DFT results

Formula  Symmetry  System  Functional  Remark  Result  expt.
Li5PS  P4/mmm  -  DFT (LDA)  -  electron band mass 0.52 m0  -
C22H12S4  P-1  -  rVV10  doubtful: the cell isn't fully relaxed  bulk elastic modulus 16 GPa  -
AlZr₃P  No. 63  -  HSEsol  -  atomic volume 20.0 Å³ per atom  -
ordered Mg₀.₅Cd₀.₅S  No. 26  -  HSE06+BSE  -  refractive index at 589 nm including excitonic effects 2.458  -
Cd4Mn6TeS3Se6  Pm  -  DFT-PBEsol  -  E_f -0.34 eV per atom  -
Al₃Pt₂U  No. 191  -  rMS-RPBEl  not the ground state  E_f -0.72 eV per atom  -
In₄AgNi₃  No. 229  shear strain of +2.25% between the [001] and [110] directions  DFT-r2SCAN  -  average nearest-neighbour interatomic distance 2.738 Å; distance from silver to the closest atom in its first coordination shell 2.738 Å; maximum first-shell bond length around silver 2.796 Å  -
TaVPd  P4mm  at 1.5 GPa  DFT (LDA)  -  near-Fermi-level density of states (DOS, window half-width ≈ 0.2 eV) 0.906 states/eV per atom  -
V₂LaB₂  No. 139  -  PET-OMat-S (machine-learned potential)  -  atomic volume 15.3 Å³ per atom  -
C16H11IO  P1  -  DFT (LDA)  doubtful: it includes the strain energy of another functional's geometry  E_f 0.01 eV per atom  -
Sc₂SeTe₂  No. 166  -  r2SCAN+rVV10  -  lowest Γ-point phonon frequency excluding acoustic modes (imaginary reported as negative) 53.74 cm-1  -
Ir6LiAl5  Cmmm  +1.5% uniaxial strain along [001], other dimensions held  DFT (LDA)  -  computed electronic band gap 0.00 eV  -
ScTlF6  R-3  on the lattice of InTlF6  DFT-PBEsol  -  electron band mass 0.86 m0  -
HfSnS₃Te  No. 156  -  DFT (LDA)  -  atomic volume 23.3 Å³ per atom  -
In₂Au  No. 225  -  DFT (LDA)  -  atomic volume 22.7 Å³ per atom  volume = 22.91 Å³/atom (diffraction)
CuEuSF  No. 129  -  DFT-r2SCAN  -  maximum atom-resolved spin moment 6.563 μB  -
MgAt2  P-3m1  -  DD-RSH-CAM  -  computed smallest direct gap 3.821 eV  -
hcp Co  -  -  DFT-r2SCAN  -  near-Fermi-level density of states (DOS, window half-width ≈ 0.2 eV) 0.791 states/eV per atom; average band velocity magnitude at E_F 3.932 10⁵ m/s; spin polarisation near the Fermi level -68.86 %; maximum atom-resolved spin moment 1.827 μB; energy difference ΔE with respect to the Pm3̄n phase -60.19 meV per atom  ordered moment = 1.71 μB (powder, for Co)
hcp Li  P63/mmc  -  HSE12s  -  bulk elastic modulus 13 GPa  Li (Im-3m): bulk modulus = 12 GPa (298 K)
Al₃CoCu₂  No. 123  -  DFT-r2SCAN  -  near-Fermi-level density of states (DOS, window half-width ≈ 0.2 eV) 0.157 states/eV per atom; spin polarisation near the Fermi level 27.86 %; maximum atom-resolved spin moment 0.880 μB  -
AlCuS₂  No. 84  -  r2SCAN+D3(BJ)  -  electron band mass 0.59 m0  AlCuS2 (I-42d): electron mass = 0.12 m_e (single crystal, exciton reflectivity analysis)
Ni₂CoRuSi₈  No. 166  at p = 3 GPa  DFT-PBEsol  -  computed electronic band gap 0.00 eV  -
AlGaSe₃  No. 36  (010) plane strained biaxially by -1.2%  rev-vdW-DF2  -  electron band mass 0.37 m0  -
LaB₆  No. 221  -  DFT-PBEsol  -  polycrystalline Poisson's ratio ν (Hill average) 0.203; longitudinal sound speed in the polycrystalline material 8.655 km/s; shear sound speed (polycrystalline) 5.285 km/s; Debye temperature from elastic wave velocities 804.7 K  Poisson's ratio = 0.2, Debye temperature = 404 K (298 K, from elastic constants)
SnAg₂Mg  No. 123  -  DFT (LDA)  -  E_f -0.15 eV per atom  -
Al₂Cu₄AgNi₅  No. 8  -  DFT-HSE06  -  near-Fermi-level density of states (DOS, window half-width ≈ 0.4 eV) 0.248 states/eV per atom  -
GaInS₂Se  No. 8  -  PET-OMat-S (machine-learned potential)  without LO-TO splitting  top zone-centre optical mode 307 cm-1  -
Hg₄Mg₃Se₂Te₅  No. 160  uniaxial [0001] strain of +1.6%, laterally clamped  DFT-HSE06  -  computed smallest direct gap 0.511 eV; energy relative to the unstrained structure 1.744 meV per atom; σ (uniaxial, tension positive) 1.079 GPa  -
CdYCsCl₆  No. 149  -  DFT-HSE06  -  computed electronic band gap 5.57 eV  -
D019 Co₃W  No. 194  (101̄0) plane strained biaxially by +0.8%  DFT-HSE06  doubtful  atomic volume 11.7 Å³ per atom  unstrained Co3W (P63/mmc): volume = 11.69 Å³/atom (diffraction)
Sc₄GaC₂Pb  No. 187  -  DFT-PBEsol  -  lowest Γ-point phonon frequency excluding acoustic modes (imaginary reported as negative) 52.32 cm-1  -
BeZnSn2As4  I-42m  -  MACE-MPA-0 (machine-learned potential)  -  elastic constant C44 36.20 GPa; polycrystalline Poisson's ratio ν (Hill average) 0.308; longitudinal sound speed in the polycrystalline material 4.433 km/s; shear sound speed (polycrystalline) 2.334 km/s; Debye temperature from elastic wave velocities 267.8 K  -